Calculated properties

When tetragonal Ru₂CaSb₂ (I4/mmm) is calculated with HSEsol, the atomic volume is 20.9 Å^3/atom. When Ru3Cu2Al5 (P2/m) is calculated with MACE-MPA-0 (machine-learned potential), the atomic volume is 13.4 Å^3/atom. When tetragonal Hf₂Si (dihafnium silicide) (I4/mcm) ((001) biaxial strain, ε = +2.4%) is calculated with DFT (r2SCAN), the atomic volume is 19.2 Å^3/atom. We ran SCAN+rVV10 on NaCaCdBi (F-43m) and found that its atomic volume is 27.4 Å^3/atom. When orthorhombic WTa (Pmm2) is calculated with DFT-PBEsol, the atomic volume is 16.9 Å^3/atom. When rhombohedral Ga₃GdO₆ (R3) is calculated with DFT (r2SCAN), the atomic volume is 10.7 Å^3/atom. We ran r2SCAN+D4 on RbCd2BO3Cl2 (R32) and found that its atomic volume is 25.1 Å^3/atom. We ran PBEsol+D3(BJ) on tetragonal CdAg₂GeS₄ (I4̄2m) (uniaxial strain ∥ [100]: +1%) and found that its atomic volume is 22.0 Å^3/atom. When trigonal Zn₃CdMg₂Te₆ (P3m1) ((0001) biaxial strain, ε = +1.6%) is calculated with PET-OMat-S (machine-learned potential), the atomic volume is 33.0 Å^3/atom. We ran PET-OMAD-S (machine-learned potential) on monoclinic NiCoZr₂ (P2₁/m) (under 8 GPa pressure) and found that its atomic volume is 15.1 Å^3/atom. We ran OFR2 on FeSi2 (Fm-3m) and found that its atomic volume is 12.7 Å^3/atom. Experimentally, FeSi2 (P4/mmm) has a volume of 12.47 Å³/atom (diffraction). When tetragonal Al₅P₂As₃ (I4̄m2) is calculated with r2SCAN-L, the atomic volume is 21.8 Å^3/atom. We ran BEEF-vdW on tetragonal CuRhScSi₂ (I4̄m2) and found that its atomic volume is 15.3 Å^3/atom. We ran AM05 on trigonal HgMn₃Se₂Te₂ (P3m1) (remark: not the ground state) and found that its atomic volume is 28.7 Å^3/atom. When scheelite-type LuVO4 (I41/a) (-0.5% biaxial strain in the (110) plane) is calculated with DFT-PBEsol, the atomic volume is 11.1 Å^3/atom. Measurements on unstrained LuVO4 (I41/amd) find a volume of 12.80 Å³/atom (298 K, diffraction). We ran DFT-PBEsol on triclinic PbSn₂Ge₃Te₆ (P1) and found that its atomic volume is 29.1 Å^3/atom. We ran MACE-MPA-0 (machine-learned potential) on tetragonal Cu₂BaSi₂N (I4/mmm) and found that its atomic volume is 17.1 Å^3/atom. When rutile-type ruthenium oxide ((001) biaxial strain, ε = -2.25%) is calculated with HISS, the atomic volume is 9.9 Å^3/atom. As measured, unstrained RuO2 (P42/mnm) has a volume of 10.46 Å³/atom (diffraction). When orthorhombic Rb₄Br₂IClF₄ (Amm2) is calculated with r2SCAN+SOC, the atomic volume is 27.3 Å^3/atom. We ran MACE-MPA-0 (machine-learned potential) on tetragonal PbLaO₂Br (I4mm) and found that its atomic volume is 22.6 Å^3/atom. When cubic InB₃N₄ (P4̄3m) (under 6 GPa pressure) is calculated with DFT-PBEsol, the atomic volume is 7.8 Å^3/atom. When tetragonal Sn₂HgMgP₄ (I4̄) (uniaxial strain ∥ [001]: -1.6%) is calculated with hybrid DFT (HSE06), the atomic volume is 25.0 Å^3/atom. We ran GFN1-xTB (tight binding) on InGa2BAs4 (R3m) (-1.6% biaxial strain in the (0001) plane) and found that its atomic volume is 21.2 Å^3/atom. When NaC2N2Br (C2/m) is calculated with DFT-PBEsol, the atomic volume is 18.3 Å^3/atom.